Computed values

r2SCAN+rVV10 predicts that a (11-20) slab of In2 S2 Te1 (R3m) has an ionization potential (IP) of 6.11 eV.
r²SCAN gives N2 Ti3 Zn1 (P6_3/mmc) a density of 5.53 g/cm^3, a ΔE vs. competing phases of 43 meV atom⁻¹, an energy of cohesion of 5.59 eV per atom and a N(EF) of 0.38 per eV per atom.
r2SCAN+U predicts that La2Mo3O12 (C2/c) has an incompressibility of 59 GPa.
HSE06 predicts that Sr2Ta2O7 (strontium pyrotantalate) (P2_1/c) has a calculated band-gap energy of 4.53 eV. Experiment gives Sr2Ta2O7 (Cmcm) a band gap of 4.6 eV.
HSE06 predicts that Cl1 Li3 Se3 Te1 (R3m) has a calculated band-gap energy of 2.57 eV.
r²SCAN predicts that B2 Ni1 Ta1 (Pnma) has a volume of 9.5 A^3/atom. Experimentally, B2 Ni1 Ta1 (Pnma) has a volume of 9.58 Å³/atom (diffraction).
GGA-PBEsol predicts that a (01-15) slab of rhombohedral Cu9S5 has a workfunction of 4.90 eV.
r²SCAN predicts that a (1 1 1) slab of Sn1 Ti3 (Pm-3m) has a γ_surf of 1.45 J m-2.